Crystal; Symmetry; System; Theory; Remark; Result; expt.
LaYCu2Sb4; P4mm; -1.2% uniaxial strain along [100]; r2SCAN+rVV10; -; density of states within about 0.2 eV of the Fermi level 0.258 states/eV per atom; -
TaNb2PO10; P4mm, No. 99; -; SevenNet-l3i5 (machine-learned potential); -; lowest optical phonon at the zone centre (negative if imaginary) -211.2 cm⁻¹; -
AuPb2Sn2; Ccc2, No. 37; -; r2SCAN; -; "lattice constant a 6.748 Å; lattice constant b 12.08 Å; lattice constant c 6.742 Å; density 10.26 g/cm³; mean distance to the nearest neighbour 2.928 Å; shortest distance from Au to its first shell of neighbours 2.874 Å"; -
WTiO4; I-4m2, No. 119; +2% (001) biaxial strain; PBE; -; calculated band gap 0.00 eV; -
HfVMoC2; R3m; on the lattice of TiVMoC2; PBE; -; "mean distance to the nearest neighbour 2.089 Å; mean distance from the Hf site to its 3 nearest neighbours 2.177 Å"; -
Mo3ReS5Se3; P3m1; +2% uniaxial strain along [1-100]; PBE+D3(BJ); -; "density of states within about 0.4 eV of the Fermi level 0.241 states/eV per atom; spin polarisation near the Fermi level 17.62 %; largest spin moment on one atom 0.338 μB; energy relative to the unstrained cell 3.136 meV/atom; uniaxial stress, positive in tension 2.733 GPa"; -
GaBP2; P3m1, No. 156; -; PBEsol; -; "shear modulus (Hill average) 73.35 GPa; Young's modulus (Hill average) 180.1 GPa; elastic constant C11 199.1 GPa; elastic constant C12 63.92 GPa; elastic constant C13 42.10 GPa; elastic constant C33 307.9 GPa"; -
Sc3In2Al3N8; C2/m; -; PET-OMat-S (machine-learned potential); -; volume 10.9 Å³ per atom; -
MgZn3S4; Pm-3m; -; PBEsol; doubtful; density of states within about 0.2 eV of the Fermi level 0.089 states/eV per atom; -
Sn2GeSiO8; C2/m, No. 12; -; r2SCAN; -; mean electron effective mass 0.27 electron masses; -
t-tellurium; -; +1.5% (11-20) biaxial strain; LDA; -; volume 32.7 Å³ per atom; unstrained Te (P3121): volume 33.94 Å³/atom (diffraction)
ordered Cd0.5Zn0.5Se; P63mc, No. 186; -1.5% (0001) biaxial strain; PET-OMat-S (machine-learned potential); -; lowest optical phonon at the zone centre (negative if imaginary) 31.61 cm⁻¹; -
Ti2CS MAX phase; -; 2 GPa; revTPSS; -; density of states within about 0.2 eV of the Fermi level 0.250 states/eV per atom; -
LiNbO3; C2/m; -; PBEsol; doubtful; mean electron effective mass 1.46 electron masses; -
BaSrHf2S6; P-6m2, No. 187; constrained to the BaSrV2S6 lattice; PBE; -; "mean distance to the nearest neighbour 2.659 Å; mean distance from the Hf site to its 6 nearest neighbours 2.492 Å"; -
Ca2VOsO6; P21/c, No. 14; -; r2SCAN; -; net magnetic moment 0.10 μB per atom; -
CSi9; I-4, No. 82; -; r2SCAN; -; "density 2.491 g/cm³; mean distance to the nearest neighbour 2.134 Å; lattice constant a 8.221 Å; lattice constant c 5.223 Å; mean distance from the C site to its 4 nearest neighbours 1.942 Å"; -
Pb2NbSnO6; Fm-3m; -; MACE-MPA-0 (machine-learned potential); -; lowest optical phonon at the zone centre (negative if imaginary) -164.5 cm⁻¹; -
MgCd2Hg3Se6; P3m1; +3% uniaxial strain along [1-100], other dimensions held; PET-OMat-S (machine-learned potential); -; "energy relative to the unstrained cell 5.538 meV/atom; uniaxial stress, positive in tension 1.939 GPa"; -
Sc2GaN3; P-3m1, No. 164; under biaxial strain of +2.4% in the (0001) plane, other dimensions fixed; PBEsol0; -; calculated band gap 2.53 eV; -
TiTaNb2N4; P3m1; -; PET-MAD-S 1.6 (machine-learned potential); -; "elastic constant C44 201.3 GPa; Poisson's ratio (Hill average) 0.169; longitudinal speed of sound in a polycrystal 7.688 km/s; transverse speed of sound in a polycrystal 4.852 km/s; elastic Debye temperature 724.0 K"; -
NbMo3S7Se; Pm, No. 6; -; GFN1-xTB (tight binding); doubtful: it relaxed to a cell whose proportions differ from the given one's by over 8%; volume 17.5 Å³ per atom; -
lead hafnate; Amm2, No. 38; -; LDA; doubtful: it includes the strain energy of another functional's geometry; formation energy -2.81 eV per atom; -
TiMoRu2Si2; Pmc21, No. 26; -; PBE; -; volume 14.4 Å³ per atom; -
In3PAs2; P63mc, No. 186; -; PET-OMat-S+D3(BJ) (machine-learned potential); -; bulk modulus 56 GPa; -
4H-silver; P63/mmc, No. 194; under biaxial strain of +2.4% in the (0001) plane, other dimensions fixed; PBEsol; -; "density of states within about 0.2 eV of the Fermi level 0.280 states/eV per atom; mean Fermi velocity 13.32 10⁵ m/s; mean in-plane stress, positive in tension 5.532 GPa"; -
YTiO2S; P4/mmm, No. 123; constrained to the PrTiO2S lattice; PBE; -; density of states within about 0.2 eV of the Fermi level 0.367 states/eV per atom; -
In2PAs; P-4m2; +1.5% shear strain between [110] and [001]; PBE; -; "energy relative to the unstrained cell 0.646 meV/atom; shear stress 0.514 GPa"; -
NbIrCo2; P4/mmm, No. 123; -; PBEsol; -; lowest optical phonon at the zone centre (negative if imaginary) 151.7 cm⁻¹; -
ordered NiAs0.5Sb0.5; P-6m2, No. 187; -; PBEsol; -; "density of states within about 0.2 eV of the Fermi level 0.527 states/eV per atom; mean Fermi velocity 5.775 10⁵ m/s; shear modulus (Hill average) 47.29 GPa; Young's modulus (Hill average) 127.6 GPa; elastic constant C11 199.7 GPa; elastic constant C12 115.7 GPa"; -
AsSbSeTe2; R3m, No. 160; -; PBE+D3(BJ); doubtful: the gap is so narrow that the bands may be inverted; mean electron effective mass 0.11 electron masses; -
KAuBrI; R3m, No. 160; 1.5 GPa; PBE; -; volume 32.7 Å³ per atom; -